{"compound": "Ba2GdTaO6", "space_group": "C2/m", "method": "DFT-r2SCAN", "conduction-band effective mass [m₀]": 0.68}
{"compound": "Cl8Co2LiTl3", "space_group": "P-3m1", "method": "r2SCAN+U+rVV10", "largest spin magnetic moment in an atom-centered sphere [μB]": 2.56}
{"compound": "Rb4HI3", "space_group": "P2/c", "method": "r2SCAN+rVV10", "volume per atom [Å³ per atom]": 44}
{"compound": "AuLaSb2", "space_group": "I4/mmm", "method": "r2SCAN+rVV10", "theoretical bandgap energy [eV]": 0.0, "experimental value": "AuLaSb2 (P4/nmm): band gap 0 eV (a metal, no gap)"}
{"compound": "Rb2Pb2Si2O7", "space_group": "P-3m1", "method": "DFT-HSE06", "theoretical smallest direct band-gap energy Eg,dir [eV]": 4.48, "bandgap calculated with spin–orbit coupling (SOC) [eV]": 4.28, "theoretical smallest same-k valence-to-conduction gap with SOC [eV]": 4.39}
{"compound": "BaHg", "space_group": "Pm-3m", "method": "DFT-r2SCAN", "nearest-neighbour Ba–Hg distance [angstrom]": 3.61}
{"compound": "Pr2BiN", "space_group": "P4/nmm", "method": "r2SCAN+rVV10", "bulk elastic modulus [GPa]": 67}
{"compound": "L10 FePt", "method": "DFT-r2SCAN", "bulk elastic modulus [GPa]": 218, "experimental value": "FePt (L1_0 tetragonal, P4/mmm): bulk modulus 231 GPa (300 K, high-pressure synchrotron powder XRD)"}
{"compound": "CoIrLa2Mg4", "space_group": "Amm2", "method": "DFT-r2SCAN", "Neel temperature [K]": 154, "molecular-field ordering temperature [K]": 281, "Curie–Weiss temperature [K]": 277, "bandwidth of the spin-wave dispersion [meV]": 151}
{"compound": "V6InSb", "space_group": "Pm-3", "method": "DFT-r2SCAN", "450 nm reflectance [%]": 54, "550 nm reflectance [%]": 57, "633 nm reflectance [%]": 54, "650 nm reflectance [%]": 54}
{"compound": "Ba3Nb2O9Zn", "space_group": "P-3m1", "method": "r2SCAN shifted to the HSE06 gap", "direct absorption onset at α = 1 μm⁻¹ [eV]": 4.65, "theoretical absorption onset relative to the band gap [eV]": 0.30, "direct absorption onset at α = 10 μm⁻¹ [eV]": 4.81, "coefficient of direct absorption for 589 nm light [per μm]": 0.00, "η_max of an ideal 0.5 μm thick solar cell (direct transitions only) [%]": 0.0}
{"compound": "LaAg3(CN)6·3H2O", "space_group": "P63/mcm", "method": "r2SCAN+rVV10 shifted to the HSE06 gap", "n(0)": 1.85, "high-frequency dielectric constant ε∞": 3.43, "RI at 589 nm": 1.93, "long-wavelength refractive-index anisotropy": 0.127, "birefringence value (Δn) at λ = 589 nm": 0.080, "Abbe number (νd)": 12, "experimental value": "refractive index 1.699 (at 589 nm, greatest principal value)"}